Simulation summary

Compound; Space group; System; Theory; Remark; Result; experiment
monoclinic TaNbP₂; Cm, #8; -; PBE; -; formation energy per atom -1.00 eV/atom; -
orthorhombic TaNb₃N₄(100) surface; Imm2, #44; t_film = 5.9 Å; PBE; doubtful: it includes the strain energy of another functional's geometry; specific surface energy 2.57 J/m^2; -
trigonal CdZnS₂(112̄0) surface; P3m1, #156; t_film = 5.9 Å; PBEsol; -; computed bandgap energy 2.28 eV; -
B1 barium oxide(110) surface; -; t_film = 6.0 Å; rigid-ion Morse (force field); -; specific surface energy 1.00 J/m^2; -
C15 ZrV₂; -; Ta_Zr defect, sublattice concentration 1/8; LDA; doubtful: it includes the strain energy of another functional's geometry; energy of substitution -0.24 eV; -
monoclinic KSb(010) surface; P2₁/c, #14; t_film = 10.6 Å; HSE06@PBE; doubtful: the step to a band edge, which was taken from another method's bands, may not hold here; ionization potential 3.30 eV; -
Al5InTeSe3S2; -; sheet; PBEsol; -; "mean nearest-neighbour (NN) spacing 2.423 Å; geometric thickness (center to center of the outermost atoms) 5.139 Å; unit cell dimension a 6.483 Å; b 11.28 Å; average distance from In to its 4 nearest neighbors 2.661 Å; average distance from Al to its 4 nearest neighbors 2.475 Å"; -
ilmenite-type lithium niobate(0001) surface; -; t_film = 9.4 Å; LDA; -; E_vac − E_CBM 3.09 eV; LiNbO3 (R3c): electron affinity = 1.5 eV
rhombohedral GaAlPSb(112̄0) surface; R3m, #160; t_film = 6.2 Å; PBE; -; "mean nearest-neighbour (NN) spacing 2.449 Å; slab thickness between the outermost nuclei 4.971 Å; minimum atomic pair distance r_min 2.338 Å"; -
CaCl2-type titanium dioxide; Pnnm, #58; H_O defect, 3.12% H doping, -1.5% biaxial strain in the (100) plane; LDA; doubtful; "net spin magnetisation per cell 0.392 Bohr magnetons; maximum local spin moment 0.113 Bohr magnetons"; -
orthorhombic CdHg₃SeTe₃; Pmm2, #25; Hg_Cd⁰ defect, 32-atom supercell, elemental reference states; PET-OMAD-S (machine-learned potential); -; formation enthalpy 0.48 eV; -
alpha-ytterbium dihydride(110) surface; -; t_film = 7.4 Å; MACE-MPA-0+D3(BJ) (machine-learned potential); -; specific surface energy 1.34 J/m^2; -
rhombohedral TiCrC₂; R3̄m, #166; -; PET-OMat-S (machine-learned potential); -; compression modulus 232 GPa; -
TaN (tantalum nitride); -; slab model of the (101̄0) surface, ≈8 Å thick, Ta → W substitution at the outermost Ta sites; revPBE; -; computed bandgap energy 0.00 eV; -
GaVC2; R3m; (11-20) surface, 9.8 Å film; PBEsol; -; ionization potential 4.52 eV; -
rhombohedral Bi₂Te₂Se; R3̄m, #166; nanosheet, N = 3 layers; SevenNet-l3i5+D3(BJ) (machine-learned potential); -; cleavage energy 0.41 J/m^2; -
SnS; Pnma; -; PBEsol; -; computed bandgap energy 0.57 eV; band gap = 1.01 eV (powder, diffuse reflectance spectroscopy)
GeSiO4; P-421m; (100) surface, 8.6 Å film; HSE06@PBE; -; computed bandgap energy 4.87 eV; -
tetragonal MgCdTe₂(110) surface; I4̄2d, #122; t_film = 11.4 Å; PBE0@PBE; -; E_vac − E_CBM 3.05 eV; -
orthorhombic Sc₂GaN₃(010) surface; Immm, #71; t_film = 4.5 Å; r2SCAN; -; computed bandgap energy 1.76 eV; -
Zr2GeSi3N8; Pm; -; PBE; -; "ρ_calc 4.195 g cm⁻³; mean nearest-neighbour (NN) spacing 1.818 Å; unit cell dimension a 7.838 Å; b 3.126 Å; length of lattice vector c 7.962 Å; ∠(a, c) of the conventional cell 113.7 °"; -
cubic SnS₂ (tin disulfide); Fd3̄m, #227; (001) face, t_film = 7.8 Å; r2SCAN; -; specific surface energy 0.39 J/m^2; -
hexagonal cadmium selenide(112̄0) surface; -; t_film = 8.6 Å; HSE06@PBE; -; ionization potential 6.37 eV; CdSe (P63mc): ionisation energy = 6.65 eV
VMnB2; Amm2; -; LDA; doubtful: it includes the strain energy of another functional's geometry; formation energy per atom -0.69 eV/atom; -
orthorhombic WSiGe; Pmmn, #59; Zr_W defect (next to 4 Ge and 6 Si), 12.5% Zr doping; r2SCAN; -; "unit cell dimension a 3.291 Å; b 8.079 Å; length of lattice vector c 6.584 Å; average nearest-neighbor distance at the 10-coordinate dopant site 2.717 Å; atomic volume change ΔΩ/Ω_0 2.406 %"; -
orthorhombic Al₃As₂Sb(010) surface; Imm2, #44; t_film = 6.2 Å; HSEsol; -; ionization potential 5.18 eV; -
TaW3Si8; Cmmm; (010) surface, 11.8 Å film; LDA; -; E_vac − E_F 4.52 eV; -
ScInN₂; -; slab model of the (112̄0) surface, ≈7 Å thick, Sc → Y substitution at the outermost Sc sites; HSEsol; -; computed bandgap energy 2.06 eV; -
monoclinic TiPdSi₂(010) surface; P2₁/m, #11; t_film = 7.1 Å; LDA; doubtful: it includes the strain energy of another functional's geometry; specific surface energy 1.78 J/m^2; -
In₂TeS; -; nanosheet; MS2; -; ionization potential 5.37 eV; -
orthorhombic HAlO₂; Cmc2₁, #36; -; MACE-MPA-0+D3(BJ) (machine-learned potential); -; formation energy per atom -2.53 eV/atom; formation enthalpy = -995.3 kJ/mol (powder, high-temperature oxide-melt calorimetry)
rhombohedral Ge₂STe(112̄0) surface; R3m, #160; t_film = 8.0 Å; LDA; -; specific surface energy 0.42 J/m^2; -